Computed values

According to HSEsol, GaAlO3 (R3c) has a calculated minimum vertical band gap of 5.783 eV. As measured, GaAlO3 (alloy, R-3c) has a band gap of 6.45 eV (film, XPS energy-loss onset).
At the rSCAN level, Zn2GeSiN4 (P21) (-3% uniaxial strain along [100], other dimensions held) shows a calculated minimum vertical band gap of 3.111 eV.
According to optB88-vdW, monoclinic ordered Sn0.75Ge0.25O (Cm, no. 8) (under 6 GPa pressure) has a calculated minimum vertical band gap of 1.589 eV.
According to PBE+D3, RbAlO2 (Fd-3m) has a calculated minimum vertical band gap of 3.387 eV.